DFT results

According to rSCAN, orthorhombic PdSn (+1.5% uniaxial strain along [100]) has a density of electronic states g(E) within roughly 0.2 eV on either side of the Fermi level of 0.232 states/eV per atom. According to LDA, IrAl3 (P63/mmc) has an average volume per atom of 15.0 A^3/atom. According to MACE-MPA-0 (machine-learned potential), orthorhombic BaCu2Se2 (-1.2% biaxial strain in the (001) plane) has an average volume per atom of 22.1 A^3/atom. Measurements on unstrained BaCu2Se2 (Pnma) find a volume of 21.78 Å³/atom (diffraction). According to r²SCAN, La3Pt3Bi4 (I-43d, cubic) (-1% biaxial strain in the (001) plane) has a calculated band gap of 0.00 eV. At the r²SCAN level, Cd3Pb2Se3TeS (Cm, monoclinic) shows a mh* (harmonic average over directions) of 0.661 m₀. At the r²SCAN level, yttrium oxytungstate (C2/m, monoclinic) shows an E_f of -3.27 eV per atom. Experiment gives Y2WO6 (P2/c) a formation enthalpy of -2929 kJ/mol. At the RPA@r²SCAN level, La2CCl2 (P-3m1, trigonal) (remark: doubtful: it includes the strain energy of another functional's geometry) shows an E_f of -1.56 eV per atom. According to GGA-PBEsol, BaGe2O5 (C2/m) has an average volume per atom of 12.3 A^3/atom. According to r²SCAN, La2Zn5Al3 (P-4m2, tetragonal) (at 4.5 GPa) has an average volume per atom of 18.9 A^3/atom. At the BLYP+D3 level, C4H5N3O2 (P1) (at 4 GPa) (remark: doubtful) shows an average electron effective mass of 2.71 m₀. At the mBEEF level, Cd2Al3GaS8 (C2) shows an average electron effective mass of 0.30 m₀. According to HISS, CoNi4Cu3 (P2/m, monoclinic) (remark: doubtful: the run may have ended in a false, metastable or unconverged electronic or spin state) has a density of electronic states g(E) within roughly 0.2 eV on either side of the Fermi level of 0.244 states/eV per atom, a spin polarization near the Fermi level of -16.52 % and a highest spin magnetic moment among all atomic sites of 2.297 μ_B. According to rVV10, GaNF (C2/m, monoclinic) has a volumetric mass density of 3.009 g/cm³, a length of lattice vector a of 5.190 Å and a mean distance between the gallium site and the 5 closest atoms of 2.541 Å. According to GGA-PBEsol, ordered Al0.5Ga1.5O3 (R3, rhombohedral) (+1% biaxial strain in the (0001) plane) has an average volume per atom of 9.6 A^3/atom. At the optB88-vdW level, LiBrF6 (R-3m, rhombohedral) shows an average volume per atom of 15.0 A^3/atom. According to PET-OMat-S (machine-learned potential), Sc5AsBi4 (Immm) has an E_f of -0.76 eV per atom. At the r²SCAN level, Sr4Ni3As (Pmm2, orthorhombic) (on the lattice of Sr4Ni3P) shows a density of electronic states g(E) within roughly 0.2 eV on either side of the Fermi level of 0.550 states/eV per atom. At the r²SCAN level, YWN3 (R3c, rhombohedral) shows an average volume per atom of 12.3 A^3/atom. At the PET-OMat-S (machine-learned potential) level, Ni2Pd4Cu3In3 (P3m1, trigonal) (at 6 GPa) shows an average volume per atom of 14.5 A^3/atom. At the BEEF-vdW level, MgZrHg (P4/nmm) shows an average volume per atom of 22.3 A^3/atom. At the GGA-PBEsol level, lithium gallium disulfide (I-42d, tetragonal) shows a volumetric mass density of 2.967 g/cm³, a c of 10.22 Å and a mean distance between the lithium site and the 4 closest atoms of 2.409 Å. When LiGaS2 (Pna21) is measured, the density is 2.94 g/cm³ (calculated X-ray density). At the SOGGA11 level, CoPtSe4 (C2/m) (remark: doubtful: it includes the strain energy of another functional's geometry) shows a configurational energy (P2/m ordering taken as zero) of 0.503 meV atom⁻¹. At the r²SCAN+SOC level, Ta6W5Nb (Immm) (-1% biaxial strain in the (001) plane) shows a density of electronic states g(E) within roughly 0.4 eV on either side of the Fermi level of 0.848 states/eV per atom. At the PBE0 level, Li2Au2SeS (C2/m, monoclinic) (+1% biaxial strain in the (010) plane, other dimensions held) shows a calculated band gap of 2.67 eV.